Calculated properties

fergusonite yttrium niobate [C2/c], Ga atom occupying a Nb lattice site (Ga_Nb), 1 out of 4 by DSH (remark: doubtful) => computed largest energy gap near the Fermi level 3.838 eV; vs measured: undoped YNbO4 (C2/c): optical gap 4.1 eV (absorbance spectrum)
ZrSn2S4Se2 [C2/m], Te substituting for Se, 1 in 12 by r²SCAN => computed largest energy gap near the Fermi level 0.559 eV, computed energy of the lowest unoccupied state relative to the highest occupied state 0.559 eV
thortveitite-type lutetium pyrosilicate by vdW-DF-cx => computed largest energy gap near the Fermi level 4.720 eV, computed energy of the lowest unoccupied state relative to the highest occupied state 4.720 eV; vs measured: optical gap 7.15 eV (10 K, exciton peak in synchrotron VUV luminescence excitation)
orthorhombic copper germanate, C atom occupying a Ge lattice site (C_Ge), 1 out of 6 by ωB97X (remark: not the ground state) => computed largest energy gap near the Fermi level 8.498 eV, computed energy of the lowest unoccupied state relative to the highest occupied state 8.498 eV, net spin magnetic moment per cell 6 μ_B, largest atomic spin magnetic moment 0.752 μ_B; vs measured: undoped CuGeO3 (Pmma): optical gap 3.5 eV (roughly, at an unstated temperature, from the absorption edge)
NaLiSiH6 [P312], neutral Li vacancy (V_Li), cell size N_atoms = 72 by PBEsol+D3(BJ) => computed largest energy gap near the Fermi level 1.953 eV, computed energy of the lowest unoccupied state relative to the highest occupied state 0.000 eV
GaBNP, neutral Ga-on-B antisite defect (Ga_B) in a sheet, cell size N_atoms = 32 by PBEsol => computed largest energy gap near the Fermi level 1.215 eV, computed energy of the lowest unoccupied state relative to the highest occupied state 1.215 eV
Sr2CoZnO2Se2 [Cm], S substituting for O (next to 1 Zn), 1 in 8 by HSE06 => computed largest energy gap near the Fermi level 2.934 eV, computed energy of the lowest unoccupied state relative to the highest occupied state 2.934 eV, net spin magnetic moment per cell 0.000 μ_B, largest atomic spin magnetic moment 2.429 μ_B
SrCaGe [P31m], Ta atom occupying a Sr lattice site (Ta_Sr), 1 out of 9 by HISS => computed largest energy gap near the Fermi level 0.257 eV, computed energy of the lowest unoccupied state relative to the highest occupied state 0.257 eV, net spin magnetic moment per cell 1 μ_B, largest atomic spin magnetic moment 0.113 μ_B
potassium uranate [I4/mmm] by HSE06 => computed largest energy gap near the Fermi level 3.991 eV, computed energy of the lowest unoccupied state relative to the highest occupied state 3.991 eV
Ga2Te2BrI [Cm], neutral I-on-Br antisite defect (I_Br), cell size N_atoms = 36 by r2SCAN+D3(BJ) => computed largest energy gap near the Fermi level 1.212 eV, computed energy of the lowest unoccupied state relative to the highest occupied state 1.212 eV
HfSn2SiO8 [I-4m2], neutral Hf vacancy, 48-atom cell by HSE06 => computed largest energy gap near the Fermi level 2.237 eV, computed energy of the lowest unoccupied state relative to the highest occupied state 0.000 eV, net spin magnetic moment per cell 4 μ_B, largest atomic spin magnetic moment 0.461 μ_B
tritin tetroxide [P21/c] by HISS => computed largest energy gap near the Fermi level 2.743 eV, computed energy of the lowest unoccupied state relative to the highest occupied state 2.743 eV; vs measured: Sn3O4 (P21/c): band gap 2.61 eV (nanostructure, diffuse reflectance)
YSc4In3N8 [Pm] by DD-r2SCANH => computed largest energy gap near the Fermi level 2.354 eV, computed energy of the lowest unoccupied state relative to the highest occupied state 2.354 eV
SrYBS4 [P21/m], Ge substituting for B, 1 in 4 by HSE06 => computed largest energy gap near the Fermi level 2.271 eV, computed energy of the lowest unoccupied state relative to the highest occupied state 0.000 eV
θ-Al2O3 [C2/m] by HSE06 => computed largest energy gap near the Fermi level 6.584 eV, computed energy of the lowest unoccupied state relative to the highest occupied state 6.584 eV; vs measured: band gap 7.4 eV (θ)
InGaAl2N4 [Amm2], neutral In vacancy (V_In), cell size N_atoms = 32 by PBEsol => computed largest energy gap near the Fermi level 0.841 eV, computed energy of the lowest unoccupied state relative to the highest occupied state 0.261 eV
Sc4In2AlN7 [Imm2] by TPSSh => computed largest energy gap near the Fermi level 2.001 eV, computed energy of the lowest unoccupied state relative to the highest occupied state 2.001 eV
Ca3Sn2O7 [Cmc21], N substituting for O (next to 2 Ca and 2 Sn), 1 in 14 by PBEsol (remark: doubtful) => computed largest energy gap near the Fermi level 1.527 eV
SrCu2O2 [I41/amd], Fe atom occupying a Cu lattice site (Fe_Cu), 1 out of 12 by r2SCAN+rVV10 => computed largest energy gap near the Fermi level 1.065 eV, computed energy of the lowest unoccupied state relative to the highest occupied state 1.065 eV; vs measured: undoped SrCu2O2 (I41/amd): band gap 3.3 eV
AgInSnTe4 [I-4], As atom occupying a Te lattice site (As_Te), 1 out of 20 by r2SCAN+D3(BJ)-ATM => computed largest energy gap near the Fermi level 0.869 eV, computed energy of the lowest unoccupied state relative to the highest occupied state 0.000 eV
BaCuPS4 [I-4], Co atom occupying a Cu lattice site (Co_Cu), 1 out of 4 by HSE06 (remark: doubtful) => computed largest energy gap near the Fermi level 1.958 eV
enargite-type copper selenophosphate by HSE06 => computed largest energy gap near the Fermi level 1.295 eV, computed energy of the lowest unoccupied state relative to the highest occupied state 1.295 eV; vs measured: band gap 1.4 eV (powder, 295 K, diffuse reflectance)
SrYCuSe3 [Cmcm], Zn atom occupying a Cu lattice site (Zn_Cu), 1 out of 6 by PBEsol => computed largest energy gap near the Fermi level 1.002 eV, computed energy of the lowest unoccupied state relative to the highest occupied state 0.000 eV
stannite Cu2HgGeS4 [I-42m] by TASK => computed largest energy gap near the Fermi level 0.688 eV, computed energy of the lowest unoccupied state relative to the highest occupied state 0.688 eV; vs measured: Cu2HgGeS4 (high-temperature orthorhombic, Pmn21): band gap 1.6 eV
Cu2HfSe3 [P-1], I atom occupying a Se lattice site (I_Se) (next to 3 Cu and 3 Hf), 1 out of 12 by HSE06 => computed largest energy gap near the Fermi level 1.376 eV, computed energy of the lowest unoccupied state relative to the highest occupied state 0.000 eV
Sc3Al3N2O6 [C2/m], Sn atom occupying a Sc lattice site (Sn_Sc) (4-fold site), 1 out of 6 by AM05 => computed largest energy gap near the Fermi level 0.893 eV, computed energy of the lowest unoccupied state relative to the highest occupied state 0.000 eV
delafossite copper gallium oxide [R-3m], Zr atom occupying a Cu lattice site (Zr_Cu), doped with 14.3% zirconium by HSE06 => computed largest energy gap near the Fermi level 0.975 eV, computed energy of the lowest unoccupied state relative to the highest occupied state 0.201 eV, net spin magnetic moment per cell 3 μ_B; vs measured: undoped CuGaO2 (R-3m): band gap 2.55 eV (powder, optical absorption)
sphalerite-type cadmium selenide by SCAN+rVV10 => computed largest energy gap near the Fermi level 0.881 eV, computed energy of the lowest unoccupied state relative to the highest occupied state 0.881 eV; vs measured: band gap 1.7 eV (zincblende, 300 K)
wolframite-type scandium niobate by DD-r2SCANH => computed largest energy gap near the Fermi level 5.875 eV, computed energy of the lowest unoccupied state relative to the highest occupied state 5.875 eV; vs measured: optical gap 4.8 eV (from a fit with excitons, not a Tauc plot, at room temperature, by diffuse reflectance, on a powder)
CsGeBrI2 [P1] by PBEsol => computed largest energy gap near the Fermi level 0.476 eV, computed energy of the lowest unoccupied state relative to the highest occupied state 0.476 eV
monocalcium aluminate [P21/m], Fe atom occupying an Al lattice site (Fe_Al) (site 1 of 2), 1 out of 8 by DD-RSH-CAM => computed largest energy gap near the Fermi level 8.137 eV, computed energy of the lowest unoccupied state relative to the highest occupied state 8.137 eV, net spin magnetic moment per cell 5 μ_B, largest atomic spin magnetic moment 4.373 μ_B
Sb2Se2Te [R-3m] by RS-DDH => computed largest energy gap near the Fermi level 0.529 eV, computed energy of the lowest unoccupied state relative to the highest occupied state 0.529 eV